MoTi2NbN4 (P2/m)
functional: PET-MAD-S 1.6 (machine-learned potential)
energy of formation: -1.4 eV per atom

rock-salt cadmium(II) selenide, +3.6% uniaxial strain along [111]
functional: PET-OMat-S (machine-learned potential)
lowest optical phonon at the zone centre (negative if imaginary): 71.27 cm⁻¹

PbGeO₂ (Cm), at 1 GPa
functional: HSE06@PBE
calculated smallest direct gap: 2.313 eV

TaWRu₂ (Pmmm)
functional: AM05
density of states within about 0.2 eV of the Fermi level: 1.054 states/eV per atom
mean Fermi velocity: 4.264 10⁵ m/s

LaRh₃Si₂ (P6/mmm)
functional: DFT-LDA
energy of formation: -1.0 eV per atom

W3MoTeSe7 (Pm), +3% biaxial strain in the (001) plane
functional: PBE+D3(BJ)
longest distance from Se to its first shell of neighbours: 2.731 Å
strain normal to the (001) plane: -3.620 %

LaPdInO₄ (I4mm), at 16 GPa
functional: optB88-vdW
remark: doubtful
density of states within about 0.2 eV of the Fermi level: 0.077 states/eV per atom

ordered In₁.₅Ga₀.₅O₃ (R3), -1.2% biaxial strain in the (0001) plane
functional: GGA-PBE
calculated band gap: 1.3 eV

TiTaO₄ (Cmmm)
functional: CHGNet 0.3.0 (machine-learned potential)
volume: 11 Å³ per atom

Zr₃CN (R3c), +2% biaxial strain in the (10-10) plane
functional: DFT-LDA
calculated band gap: 0.0 eV

ScVAs₃I₃ (Pm), -2.4% biaxial strain in the (001) plane
functional: DFT-LDA
density of states within about 0.2 eV of the Fermi level: 0.526 states/eV per atom
spin polarisation near the Fermi level: 67.64 %
largest spin moment on one atom: 2.373 μB

CaHfAs₂ (R3̄m)
functional: rev-vdW-DF2
density of states within about 0.2 eV of the Fermi level: 0.140 states/eV per atom
shear modulus (Hill average): 50.74 GPa
Young's modulus (Hill average): 124.2 GPa
elastic constant C11: 141.5 GPa
elastic constant C12: 35.70 GPa
elastic constant C13: 48.64 GPa

cubic cadmium monosulfide (F4̄3m), +1.5% biaxial strain in the (111) plane
functional: GGA-PBE
remark: without LO-TO splitting
top optical phonon: 211 cm⁻¹
measured: CdS (F-43m): highest zone-centre phonon 246 cm⁻¹ (film, 4.1 nm, 100 K, in situ resonant Raman)

NiAl (Amm2), started as Amm2
functional: r²SCAN
density of states within about 0.2 eV of the Fermi level: 0.476 states/eV per atom

TaTi₂Al₆ (C222)
functional: GGA-PBEsol
volume: 16 Å³ per atom

BeZn₃O₄ (P3m1)
functional: HSE06@PBE
calculated smallest direct gap: 3.147 eV

MgZn3F8 (Immm)
functional: HSE
calculated band gap: 6.4 eV

Ba₂MnFeO₅ (Fmmm)
functional: PBE+U
volume: 16 Å³ per atom

CsGeClI2 (P4/mmm)
functional: GGA-PBEsol
remark: doubtful: the gap is so narrow that the bands may be inverted
hole mass (harmonic mean over directions): 0.030 m_e

B1 lead monosulfide, +4.5% uniaxial strain along [110]
functional: GW (G0W0@LDA)
calculated smallest direct gap: 0.841 eV
measured: unstrained PbS (rocksalt, Fm-3m): smallest direct gap 0.41 eV (300 K, direct)

TaZrS₄ (P2/m)
functional: r²SCAN+D3(BJ)
energy of formation: -1.5 eV per atom

lithium tetrathiophosphate (I4̄2m)
functional: GGA-PBEsol
mean electron mass: 1.13 electron masses

cubic barium zirconium oxide, -1.6% biaxial strain in the (110) plane
functional: rigid-ion Morse (force field)
volume: 14 Å³ per atom
measured: unstrained BaZrO3 (Pm-3m): volume 14.73 Å³/atom (diffraction)

Mg₂Cd₃SeTe₄ (Cm)
functional: GGA-PBE
mean electron mass: 0.11 electron masses

ordered In₀.₅Ga₀.₅Bi (R3m), +1.6% biaxial strain in the (0001) plane
functional: PET-MAD-S 1.6 (machine-learned potential)
volume: 36 Å³ per atom

Sn2PbSi (P3m1)
functional: PET-MAD-S 1.6 (machine-learned potential)
volume: 33 Å³ per atom

double perovskite MgBa₂TeO₆
functional: RPBE
remark: doubtful
hole mass (harmonic mean over directions): 1.222 m_e

FeZnSi₂O₆ (C2/c)
functional: PBE+U
lattice constant a: 9.875 Å
lattice constant b: 9.420 Å
lattice constant c: 5.399 Å
β of the conventional cell: 111.0 °

ScGe₂SbTe₅ (P3m1), +1% uniaxial strain along [11-20], other dimensions held
functional: LDA (VWN)
calculated smallest direct gap: 0.439 eV

Sn₄SSeTe₂ (Pmm2), on the lattice of Pb4SSeTe2
functional: GGA-PBE
mean distance to the nearest neighbour: 2.971 Å
mean distance from the Sn site to its 6 nearest neighbours: 3.185 Å

Cs₂SnGeCl₆ (P4/mmm), at 8 GPa
functional: PET-OMAD-S (machine-learned potential)
volume: 26 Å³ per atom

tungsten(IV) sulfide (P6₃/mmc), -2% biaxial strain in the (0001) plane
functional: GFN1-xTB (tight binding)
volume: 17 Å³ per atom
measured: unstrained WS2 (P63/mmc): volume 17.68 Å³/atom (diffraction)